Calculated properties

PET-OMat-S (machine-learned potential) run on Ti2SiN in R-3m, +1.5% (11-20) biaxial strain finished: volume = 12.8 A^3/atom
PBEsol run on anatase-type SnO2, -1.2% (001) biaxial strain finished: CBM effective mass = 0.21 m0; vs expt.: unstrained SnO2 (P42/mnm): electron mass 0.3 m_e (density-of-states)
bond-order (force field) run on zinc cadmium telluride (ZnCdTe2) in P-4m2, +1.2% (001) biaxial strain finished: E(ε) − E(0) = 1.572 meV/atom, mean in-plane stress σ_∥ (positive = tensile) = 0.680 GPa
LDA run on Ga2AlAs2Sb in P3m1 (remark: without LO-TO splitting) finished: highest optical phonon frequency at Γ = 338 cm^-1
HSE06@PBE run on rhombohedral GeTe, -1.2% uniaxial strain parallel to [0001] (remark: doubtful: the step to a band edge, which was taken from another method's bands, may not hold here) finished: calculated band gap = 0.66 eV; vs expt.: unstrained GeTe (R3m): optical gap 0.8 eV (crystalline, approximate absorption edge, probably Burstein-shifted above the true gap)
PBE run on Ba2SiN2Cl2 in C2/m, at a pressure of 2 GPa (remark: doubtful) finished: ⟨d_NN⟩ (Ba site, 3-fold coordination) = 2.718 Å
revPBE run on cadmium sulfide (CdS) in P63mc, +1% (10-10) biaxial strain finished: hole effective mass (harmonic mean over directions) = 0.348 m0; vs expt.: unstrained CdS (phase not stated): hole mass 0.8 m_e (weighted average)
PBE run on GeSiO4 in Cm, -1% biaxial strain in the (100) plane finished: CBM effective mass = 0.65 m0
PBE run on thulium chromium carbide (TmCr4C4) in P42/n finished: E_f = -0.04 eV per atom
HSE06 run on orthorhombic tridymite (SiO2) in C2221, +1.6% uniaxial strain parallel to [100] finished: calculated lowest direct band-gap energy E_dir = 7.296 eV; vs expt.: unstrained SiO2 (P42/mnm): optical gap 8.75 eV (single crystal, 290 K, optical absorption threshold)
PBEsol run on praseodymium magnesium tin oxide (Pr2MgSnO6) in P4/mmm finished: volume = 12.4 A^3/atom
EAM (force field) run on intermetallic Fe5Ni3 in C222, +1% (001) biaxial strain (remark: doubtful: it relaxed to a cell whose proportions differ from the given one's by over 8%) finished: E(ε) − E(0) = 3.753 meV/atom, mean in-plane stress σ_∥ (positive = tensile) = 5.303 GPa
MACE-MPA-0 (machine-learned potential) run on scandium indium gallium oxide (ScInGa2O6) in R3, +0.75% (0001) biaxial strain finished: volume = 11.3 A^3/atom
r2SCAN+D3(BJ)-ATM run on InBNP in P3m1 (remark: without LO-TO splitting) finished: highest optical phonon frequency at Γ = 922 cm^-1
LDA run on MoSeTe in P-6m2, +1% biaxial strain in the (0001) plane finished: calculated band gap = 0.42 eV
rev-vdW-DF2 run on tin lead chloride (SnPbCl4) in P2/m finished: hole effective mass (harmonic mean over directions) = 1.181 m0
PET-OMat-S (machine-learned potential) run on hafnium titanium nitride (HfTiN2) in P4/mmm, +1.6% strain along [110], no Poisson relaxation finished: frequency of the lowest Γ-point optical mode (negative values denote imaginary frequencies) = 188.9 cm^-1
PET-OMAD-S+D3(BJ) (machine-learned potential) run on Li5F3Cl2 in R-3m, at 3 GPa finished: volume = 10.3 A^3/atom
PET-MAD-S 1.6+D3(BJ) (machine-learned potential) run on pseudobrookite-type MgTi2O5, +1.5% (001) biaxial strain finished: E(ε) − E(0) = 5.572 meV/atom, mean in-plane stress σ_∥ (positive = tensile) = 5.183 GPa
PBE+D3(BJ) run on Mo4S4SeTe3 in Cm, -1.6% biaxial strain in the (100) plane finished: volume = 19.6 A^3/atom
r2SCAN+D4 run on AuCu3O2 in R-3m finished: CBM effective mass = 1.03 m0
GW (G₀W₀@LDA) run on AlBN2 in P-6m2, at a pressure of 1 GPa finished: calculated lowest direct band-gap energy E_dir = 3.674 eV
rev-vdW-DF2 run on Pt2Se3Te in P3m1, -2.4% biaxial strain in the (0001) plane, other dimensions held finished: mean NN distance = 2.595 Å, minimum distance from Te to its nearest neighbors = 2.694 Å, longest Te bond length in the first coordination shell = 2.694 Å
PBE+rVV10L run on As2S3 in C2/m finished: CBM effective mass = 0.32 m0